[vdW-DF2] NiMnH₄ (P4/mmm, tetragonal): formation energy = 0.08 eV per atom
[LDA] KRbCd2O3 (R-3m): volume = 25.0 Å³ per atom
[LDA] Ni₃CoSi₄ (Pm, monoclinic): density of states within about 0.2 eV of the Fermi level = 0.262 states/eV per atom
[LDA] PdCo (Pm-3m, cubic): density of states within about 0.2 eV of the Fermi level = 1.629 states/eV per atom, mean Fermi velocity = 2.375 10⁵ m/s, spin polarisation near the Fermi level = -83.24 %, largest spin moment on one atom = 1.835 μB; vs measured: PdCo (phase not stated): ordered moment = 1.97 μB (for Co, neutron diffraction)
[PBE] Al₆GaP₇ (R3m, rhombohedral): calculated smallest direct gap = 2.279 eV
[r2SCAN] RhRu₁₁ (Pmm2, orthorhombic): density of states within about 0.4 eV of the Fermi level = 0.816 states/eV per atom
[HSE06@PBE] Mg2HfSiO6 (R3), +1.2% uniaxial strain along [0001]: calculated band gap = 6.64 eV
[PBEsol] MoWTi₂Si₄ (Pmm2, orthorhombic), -3% (001) biaxial strain: lattice constant a = 2.958 Å, lattice constant b = 7.766 Å, lattice constant c = 4.902 Å, density = 7.195 g/cm³, mean distance to the nearest neighbour = 2.556 Å, shortest distance from W to its first shell of neighbours = 2.560 Å
[PBE+D3(BJ)] InGaSeTe (P-6m2), -0.5% biaxial strain in the (0001) plane: lattice constant a = 4.024 Å, lattice constant c = 16.77 Å, density = 5.525 g/cm³, mean distance to the nearest neighbour = 2.643 Å, shortest distance from Se to its first shell of neighbours = 2.555 Å, longest distance from Se to its first shell of neighbours = 2.555 Å
[LDA] GaMn (P2₁3, cubic): magnetic moment = 1.45 μB per atom
[r2SCAN] IrMn₃C (P-4m2, tetragonal): magnetic moment = 0.00 μB per atom
[HSE06@PBE] MgZnTe2 (R3m): calculated band gap = 2.19 eV
[r2SCAN] ordered Sn₀.₁₂₅Si₀.₃₇₅Ge₀.₅ (Cm, monoclinic), +1.5% (100) biaxial strain: calculated band gap = 0.00 eV
[PBEsol] AlCuCoRh (F-43m, cubic): density = 8.675 g/cm³, mean distance to the nearest neighbour = 2.503 Å, lattice constant a = 5.781 Å, mean distance from the Rh site to its 8 nearest neighbours = 2.503 Å
[r2SCAN] VTaPtS₆, atomically thin sheet: density of states within about 0.2 eV of the Fermi level = 0.462 states/eV per atom, spin polarisation near the Fermi level = 100 %, largest spin moment on one atom = 1.680 μB
[optB88-vdW] AlInPAs (Pmn2₁, orthorhombic) (remark: doubtful: it includes the strain energy of another functional's geometry): formation energy = -0.40 eV per atom
[PBEsol] NbHf₂O₆ (P-3m1, trigonal), +3% (0001) biaxial strain, out-of-plane dimension fixed (remark: doubtful: the average over energy may be far from the value at the Fermi level itself, and can even change the other way): density of states within about 0.2 eV of the Fermi level = 0.741 states/eV per atom
[r2SCAN] ordered K₁.₅Rb₀.₅O (Pn-3m, cubic), pressurized to 4 GPa: lattice constant a = 6.264 Å, density = 3.172 g/cm³, mean distance to the nearest neighbour = 2.712 Å, mean distance from the Rb site to its 4 nearest neighbours = 2.712 Å
[r2SCAN] PdPt₂Fe (P4/mmm, tetragonal) (remark: not the ground state): lowest optical phonon at the zone centre (negative if imaginary) = 103.0 cm⁻¹
[HSE06+D3(BJ)-ATM] ordered Ge₀.₂Si₀.₈C (R3m, rhombohedral): calculated smallest direct gap = 3.651 eV
[PBE] SnNaP (P6₃mc, hexagonal), +2% (10-10) biaxial strain: electron effective mass = 0.28 electron masses
[PBE+D3(BJ)] MgB₂Cl₈ (P-3m1, trigonal): formation energy = -1.11 eV per atom
[PBEsol] CoNi3Ge4 (R3), on the lattice of CoNi3Si4: density of states at the Fermi level = 0.393 states/eV per atom
[GFN1-xTB (tight binding)] Th2S3-type Ti₂O₃, +1% (001) biaxial strain: volume = 8.9 Å³ per atom; vs measured: unstrained Ti2O3 (R-3c): volume = 10.53 Å³/atom (diffraction)
[PBE] Cd₂AgCCl (P4/mmm, tetragonal): elastic Debye temperature = 236.8 K
[PET-OMat-S (machine-learned potential)] Pb₃C₂Ge (P6₃mc, hexagonal): elastic constant C44 = 20.49 GPa, Poisson's ratio (Hill average) = 0.332, longitudinal speed of sound in a polycrystal = 3.059 km/s, transverse speed of sound in a polycrystal = 1.533 km/s, elastic Debye temperature = 178.6 K
[PBE+U] TiGeO4 (Cmmm), +1% biaxial strain in the (100) plane: energy relative to the unstrained cell = 3.340 meV/atom, mean in-plane stress, positive in tension = 5.015 GPa
[RPBE] La3Si2 (P4/mbm), -1.5% biaxial strain in the (110) plane, other dimensions held: density of states within about 0.2 eV of the Fermi level = 1.081 states/eV per atom
[rev-vdW-DF2] MgSnS₂ (P4mm, tetragonal) (remark: without LO-TO splitting): highest zone-center phonon = 366 cm⁻¹
[r2SCAN] LaTe (Pm-3m, cubic): bulk modulus = 61 GPa; vs measured: LaTe (Fm-3m): bulk modulus = 60.6 GPa
[LDA] SnCl₂ (P-3m1, trigonal): volume = 27.2 Å³ per atom; vs measured: SnCl2 (Pnma): volume = 26.49 Å³/atom (diffraction)
[PBE] La2YLuO6 (P3m1), at 6 GPa: volume = 14.2 Å³ per atom